DFT results

NaBa2O6I [Fm-3m] by r²SCANh+SOC → theoretical band gap 4.32 eV
hexagonal Al4SiC4, under uniaxial strain of +0.75% in the [11-20] direction by r²SCAN → energy relative to the unstrained cell 0.659 meV/atom, uniaxial stress, positive in tension 2.502 GPa
Cd3MgTe4 [R3m, rhombohedral] by r²SCAN → lowest optical phonon at the zone centre (negative if imaginary) 24.32 cm⁻¹, mean electronic relative permittivity 6.757, long-wavelength refractive index (mean over directions) 2.599
lithium peroxide (LiO) [C2/m, monoclinic], under uniaxial strain of -3.6% in the [010] direction by r²SCAN → theoretical band gap 3.14 eV; vs expt.: unstrained LiO (P63/mmc): optical gap 3.0 eV (powder, 295 K, UV/Vis diffuse reflectance)
AgAcOSe [P4/nmm, tetragonal] by r²SCAN → lowest optical phonon at the zone centre (negative if imaginary) 41.34 cm⁻¹
PbSnLa6O4 [Cmmm, orthorhombic] by GGA-PBEsol (remark: doubtful: the cell and its end members may not have kept one structure) → energy of mixing from La3SnO2 and La3PbO2 in the I4/mmm structure 0.027 meV/atom
Zr3Pt2NiGa3 [P-62m] by GGA-PBEsol → theoretical band gap 0.00 eV
MgTiPtIr [F-43m] by r²SCAN+SOC → volume 15.1 Å³/atom
Y2GaSb4 [P-4m2] by GGA-PBEsol → volume 26.1 Å³/atom
TaNb3S8 [C2/m] by optB86b-vdW (remark: doubtful: it includes the strain energy of another functional's geometry) → formation energy -1.18 eV/atom
IrBi2 [Fm-3m, cubic] by HSE → theoretical band gap 0.00 eV; vs expt.: IrBi2 (monoclinic, P21/c): band gap 0 eV (a metal, no gap)
Zn7S5Te2 [R3m] by PET-MAD-S 1.6 (machine-learned potential) → formation energy -0.84 eV/atom
scheelite-type hafnium silicate, +1.2% (110) biaxial strain by OFR2 → volume 9.8 Å³/atom; vs expt.: unstrained HfSiO4 (I41/amd): volume 10.73 Å³/atom (diffraction)
triiron silicide (Fe3Si) [I4/mmm, tetragonal] by PBEsol+DMFT → largest lasting moment of a d shell in the paramagnet 2.294 μB, largest instantaneous moment of a d shell 2.573 μB
TaGaBa2O6 [Fm-3m, cubic], lattice parameters set to Ba2InTaO6 values by GGA-PBEsol (remark: without LO-TO splitting) → highest zone-center phonon frequency 692 cm-1
VTl3Se2S2 [Fmm2, orthorhombic] by SCAN0 → volume 28.5 Å³/atom